{"compound": "CdZnTe2", "space_group": "I-42d", "experiment": "Cd0.5Zn0.5Te (alloy, F-43m): thermal conductivity = 2.473 W/(m K) (295 K, photopyroelectric diffusivity and effusivity)", "method": "Boltzmann equation in r2SCAN+rVV10", "fractional contribution of intermode tunnelling to κph at room temperature from the phonon Boltzmann equation in r2SCAN [%]": 2.07, "κL anisotropy (max/min) at room temperature from the r²SCAN phonon BTE": 1.09, "minimum over directions of the lattice thermal conductivity κl at room temperature from r2SCAN Boltzmann transport [W m-1 K-1]": 5.07, "r2SCAN BTE mode-averaged phonon linewidth normalized by frequency at room temperature [%]": 1.50, "Tr(κL)/3 at room temperature from DFT (r2SCAN) and the Boltzmann transport equation [W m-1 K-1]": 5.36}
{"compound": "rhombohedral In₂O₃", "experiment": "In2O3 (cubic, Ia-3): thermal conductivity = 13.09 W/(m K) (single crystal, 298 K)", "method": "Boltzmann equation in r2SCAN", "fractional contribution of intermode tunnelling to κph at room temperature from the phonon Boltzmann equation in r2SCAN [%]": 1.90, "κL anisotropy (max/min) at room temperature from the r²SCAN phonon BTE": 1.00, "minimum over directions of the lattice thermal conductivity κl at room temperature from r2SCAN Boltzmann transport [W m-1 K-1]": 16.04, "r2SCAN BTE mode-averaged phonon linewidth normalized by frequency at room temperature [%]": 1.82, "r²SCAN-calculated mean κph at room temperature [W m-1 K-1]": 16.0}